Computed values

sodium gold fluoride (NaAuF4) (space group P4_2/m) by DD-r²SCANH with spin-orbit coupling -> calculated electronic band gap 8.61 eV
CaCdZnN2 (space group P3m1) by DFT (r2SCAN) -> V/N 14.0 Å³ per atom
lutetium vanadium hydride (LuVH4) (space group P4/mmm) by DFT (r2SCAN) -> net magnetization 0.30 Bohr magnetons per atom
CsBa2InPa2O9 (space group P4/mmm) by DFT (r2SCAN) -> V/N 16.6 Å³ per atom
Na-Au-Cd compound Na2Au3Cd14 (space group R-3m) by DFT-PBE -> net magnetization 0.00 Bohr magnetons per atom
SrIBr (space group Pnma) by hybrid DFT (HSE06) -> calculated smallest direct band-gap energy E_g,dir 4.96 eV; vs measured: optical gap = 5.7 eV (78 K)
MnAs2O7 (space group C2) by r²SCAN+U -> theoretical density 4.53 g cm⁻³, signed distance to the hull of all other phases (positive above) 20 meV/atom
potassium manganese gold fluoride (K2MnAuF8) (space group C2/m) by r²SCAN+U+rVV10 -> max. atomic moment 3.24 μB, volume magnetization μ_0M 0.00 T, energy of the lowest non-ferromagnetic order relative to the ferromagnetic state -1 meV per magnetic atom